{"formula": "InPbSb2", "sg": "R-3m", "xc": "AM05", "mean atomic volume [A^3/atom]": 29.4}
{"formula": "CdO", "sg": "Fm-3m", "case": "-0.75% biaxial strain in the (110) plane", "xc": "PET-OMAD-S (machine-learned potential)", "mean atomic volume [A^3/atom]": 12.9, "experiment": "unstrained CdO (Fm-3m): volume = 12.95 Å³/atom (diffraction)"}
{"formula": "potassium metaaluminate", "sg": "Pna2_1", "xc": "HISS", "mean atomic volume [A^3/atom]": 14.4, "experiment": "KAlO2 (Pbca): volume = 14.35 Å³/atom (300 K, diffraction)"}
{"formula": "ZrIr2Zn", "sg": "P4/mmm", "case": "+0.75% (110) biaxial strain", "xc": "HSE06", "mean atomic volume [A^3/atom]": 15.6}